r2SCAN meta-GGA gives NbSiV2 (space group Cmcm, No. 63) a magnetic moment of 0.00 μ_B/atom. r2SCAN meta-GGA gives MnFeAs4 (space group P2/m) a magnetic moment of 0.00 μ_B/atom. r2SCAN+rVV10 gives Cr3GaTe8Zn2 (space group R-3m, No. 166) a magnetic moment of 0.00 μ_B/atom. r2SCAN+U gives SrCuMg30O32 (space group P4/mmm) a magnetic moment of 0.02 μ_B/atom. r2SCAN+U+rVV10 predicts that BrCl6MoRb2 (space group P1, No. 1) has a magnetic moment of 0.10 μ_B/atom. r2SCAN meta-GGA predicts that D03 CoFe3 has a magnetic moment of 2.43 μ_B/atom. Experimentally, CoFe3 (phase not stated) has a saturation moment per atom of 2.5 μB (approximate peak value of Fe-Co alloys near this composition). r2SCAN meta-GGA gives In2TiZr (space group P4/mmm, No. 123) a magnetic moment of 0.25 μ_B/atom. r2SCAN+rVV10 predicts that Ce2InRb3Se6 (space group C2/m, No. 12) has a magnetic moment of 0.17 μ_B/atom. r2SCAN meta-GGA predicts that BiMnPd5 (space group P4/mmm, No. 123) has a magnetic moment of 0.66 μ_B/atom. r2SCAN+U gives CoHgNpO6 (space group C2/c, No. 15) a magnetic moment of 0.00 μ_B/atom. r2SCAN+U predicts that Li3O12SnV4 (space group P1, No. 1) has a magnetic moment of 0.15 μ_B/atom. r2SCAN meta-GGA predicts that MnPtGa (space group P-62m) has a magnetic moment of 1.35 μ_B/atom. In the lab, MnPtGa (Ni2In type, P63/mmc) shows a saturation moment per atom of 0.8767 μB (powder, 4 K, VSM magnetometry).